Simulation summary

| Crystal | Symmetry | System | Functional | Remark | Result | measured |
|---|---|---|---|---|---|---|
| BeLi$_2$Si | F$\bar{4}$3m | - | PBEsol | - | formation energy -0.18 eV/atom | - |
| C$_{30}$H$_{20}$OS | P$\bar{1}$ | - | TM | - | electron effective mass 2.40 m_e | - |
| InPt$_6$ | R$\bar{3}$ | - | PET-OMat-S (machine-learned potential) | - | elastic constant C11 263.4 GPa; elastic constant C12 217.6 GPa; elastic constant C13 117.9 GPa; elastic constant C33 322.1 GPa; elastic constant C44 -2.02 GPa | - |
| MoP2 | Cmc21 | - | PBEsol+SOC | - | calculated band gap 0.00 eV | band gap 0 eV (orthorhombic Cmc21, metallic, no gap) |
| CdLi$_4$N$_2$ | C2/m | under biaxial strain of +2.4% in the (0001) plane | r²SCAN | - | calculated band gap 1.03 eV | - |
| As$_3$Ga$_2$In$_4$P$_3$ | P$\bar{4}$m2 | - | r²SCAN | - | hole mass (harmonic mean over directions) 0.122 m_e; shear modulus (Hill average) 36.65 GPa; Young's modulus (Hill average) 93.13 GPa; elastic constant C11 123.8 GPa; elastic constant C12 26.84 GPa | - |
| MoCoGaC | P63mc | - | HISS | without LO-TO splitting | highest zone-center phonon 658 cm-1 | - |
| C₁₂H₈AgN₅O₃ | C2, #5 | - | rVV10 | - | hole mass (harmonic mean over directions) 3.626 m_e | - |
| Cu$_4$Hf$_3$Zr | P4/mmm | - | PBEsol | - | density 11.15 g/cm³; mean distance to the nearest neighbour 2.751 Å; lattice constant a 3.211 Å; lattice constant c 12.72 Å; mean distance from the Zr site to its 8 nearest neighbours 2.837 Å | - |
| CsCu$_2$P | I4$_1$/amd | at 1 GPa | AK13 | - | electron effective mass 0.53 m_e | - |
| GeO$_3$Zr | Pm$\bar{3}$m | - | r²SCAN | - | onset of strong absorption (10 per μm) 2.750 eV; reflectance at 589 nm 28.31 %; refractive index at 589 nm 3.272; extinction coefficient at 589 nm 0.069; refractive index at 193 nm 1.405; extinction coefficient at 193 nm 1.562 | - |
| As$_4$Cd$_2$GeSi | I$\bar{4}$2m | - | HSE06 | doubtful: it includes the strain energy of another functional's geometry | formation energy -0.10 eV/atom | - |
| HfO$_8$W$_2$ | P$\bar{3}$m1 | - | rev-vdW-DF2 | - | elastic constant C11 108.2 GPa; elastic constant C12 78.52 GPa; elastic constant C13 24.16 GPa; elastic constant C33 16.05 GPa; elastic constant C44 7.04 GPa | - |
| FeIn2S4 | I-4 | - | vdW-DF2 | doubtful: it includes the strain energy of another functional's geometry | formation energy -0.57 eV/atom | - |
| Al$_2$Bi$_3$Lu$_3$N | Fmm2 | - | HSE06 | - | density of states within about 0.2 eV of the Fermi level 0.283 states/eV per atom | - |
| Ag$_2$As$_2$Ba | I4/mmm | - | PBEsol | - | volume 22.6 Å³/atom | volume 23.02 Å³/atom (295 K, diffraction) |
| hexagonal GaInO$_3$ | P6$_3$/mmc | - | QSGW | - | calculated band gap 4.48 eV | GaInO3 (β-Ga2O3 type, C2/m): band gap 3.3 eV (approximate) |
| Al$_4$Cr$_3$Fe | P4/mmm | - | r²SCAN | not the ground state | magnetic moment 1.28 μB/atom | - |
| Ge$_3$Ru$_4$Si$_3$ | C222 | - | PET-OMat-S+D3(BJ) (machine-learned potential) | - | volume 14.4 Å³/atom | - |
| CCoHo | P4$_2$/mmc | - | PBEsol+SOC | - | magnetic moment 1.37 μB/atom | - |
| Nb3WPt4Si4 | Pm | - | MS0 | - | density of states within about 0.4 eV of the Fermi level 0.510 states/eV per atom | - |
| Mn2Ru4SiGe | P4/mmm | - | r²SCAN | - | formation energy -0.45 eV/atom | - |
| AlCsS$_2$ | C2/c | - | PET-OMAD-S (machine-learned potential) | - | volume 30.0 Å³/atom | - |
| MgLu3Rh3Zn2 | Amm2 | - | PBEsol | - | calculated band gap 0.00 eV | - |